Calculated properties

Crystal & Symmetry & System & Theory & Remark & Result & expt. \\
\hline
PbCdTe$_2$ & R$\bar{3}$m & neutral native Pb interstitial (Pb$_{\mathrm{i}}$), 28-atom cell, chemical potentials of the pure elements & PET-OMAD-S (machine-learned potential) & - & formation energy 1.01 eV & - \\
monoclinic ZrO$_2$ & P2$_1$/c & neutral O vacancy (V$_{\mathrm{O}}$) (3-fold site), Zr-rich limit, 24-atom supercell & PET-OMAD-S (machine-learned potential) & - & formation energy 1.33 eV & - \\
MgZnF$_4$ & I4$_1$md & - & vdW-DF-cx & doubtful: it includes the strain energy of another functional's geometry & formation energy -2.99 eV per atom & - \\
WGeSi & I4mm & (1 0 0) surface plane, t$_{film}$ = 9.9 Å & PBE & - & surface energy 2.23 J/m² & - \\
Bi$_2$OS$_2$ & P4/nmm & - & PBE+D3 & - & computed band gap 0.91 eV & optical gap = 0.99 eV (from a Tauc plot that assumes a direct transition, at an unstated temperature, by diffuse reflectance, on a powder) \\
t-HfO$_2$ & - & - & LDA & doubtful: it includes the strain energy of another functional's geometry & formation energy -3.97 eV per atom & HfO2 (monoclinic, P21/c): formation enthalpy = -1144.7 kJ/mol (298 K) \\
Al4P2AsSb & Cm & (010) surface, 6.1 Å film & PBE & - & surface energy 0.71 J/m² & - \\
MnGa$_4$ & Im$\bar{3}$m & neutral native Mn interstitial (Mn$_{\mathrm{i}}$), 30-atom simulation cell & PBE & - & largest shift of a host atom 0.059 Å & - \\
brucite H2MgO2 & P-3m1 & - & HSE06@PBE & - & computed widest gap near the Fermi level 6.404 eV; computed gap between filled and empty levels 6.404 eV & - \\
YSc2InN4 & P2/m & neutral Y-on-In antisite, 32-atom cell, from the pure elements & LDA & doubtful: it includes the strain energy of another functional's geometry & formation energy -4.39 eV & - \\
La$_4$Bi$_3$ & I$\bar{4}$3d & - & PBE & - & lattice constant a 9.888 Å & - \\
B$_2$PN & - & two-dimensional crystal & PBEsol & - & mean in-plane Young's modulus of the sheet 177.1 N/m & - \\
CoNiGeSi & Pmc2$_1$ & - & SevenNet-0 (machine-learned potential) & - & lowest optical phonon at the zone centre (negative if imaginary) 108.3 cm⁻¹ & - \\
Na4MgTe2Cl2 & I4/mmm & - & LDA & doubtful: it includes the strain energy of another functional's geometry & formation energy -1.23 eV per atom & - \\
SnZrGe$_2$Si$_2$N$_8$ & Pm & neutral Si-on-Ge antisite defect (Si$_{\mathrm{Ge}}$) (site 2 of 2), 28-atom simulation cell & PBE & - & computed widest gap near the Fermi level 1.869 eV; computed gap between filled and empty levels 1.869 eV & - \\
FeSi & - & (001) slab, ≈9 Å thick, Fe → Pd substitution at the outermost Fe sites & revPBE & doubtful & ionization potential 4.38 eV & - \\
GaSc$_3$N$_4$ & Pmmm & neutral N vacancy (V$_{\mathrm{N}}$) (site 2 of 3), 32-atom simulation cell & PBEsol & - & mean outward shift of the defect site's first shell of neighbours 0.062 Å; largest shift of a host atom 0.093 Å & - \\
Mo$_4$SeTe$_7$ & P3m1 & neutral Te vacancy (V$_{\mathrm{Te}}$) (site 6 of 7), 36-atom cell, chemical potentials of the pure elements & LDA & doubtful: it includes the strain energy of another functional's geometry & formation energy 2.88 eV & - \\
IrMoO$_5$ & Amm2 & (0 1 0) surface plane, t$_{film}$ = 3.9 Å & r2SCAN & doubtful: it includes the strain energy of another functional's geometry & surface energy 0.60 J/m² & - \\
Hf$_3$ZrSe$_8$ & P2/m & neutral Se vacancy (V$_{\mathrm{Se}}$) (site 4 of 4), 24-atom simulation cell & LDA & doubtful: the moment doesn't fit the electron count, so bands are partly filled on this k-mesh & net spin moment of the cell 1.262 μB; largest spin moment on one atom 0.153 μB & - \\
FeCu$_5$PtNi & Amm2 & - & PET-OMat-S (machine-learned potential) & - & transverse speed of sound in a polycrystal 2.296 km/s; elastic Debye temperature 332.6 K & - \\
Zr$_2$Au & I4/mmm & (1 0 0) surface plane, t$_{film}$ = 8.3 Å & PBE & - & mean distance to the nearest neighbour 2.941 Å; distance between the film's outermost nuclei 6.391 Å; shortest distance between two atoms 2.897 Å & - \\
Zr4NbN5 & C2/m & O substituting for N (next to 6 Zr), 10% O & PBE & doubtful: the cells may differ in a second way, such as a distortion that only some of them made, so their differences needn't come from the stated change & density of states within about 0.4 eV of the Fermi level 0.338 states/eV per atom & - \\
Bi3SbS3Te3 & Pm & sheet, 2 layers & HSE06@PBE & - & computed band gap 0.77 eV & - \\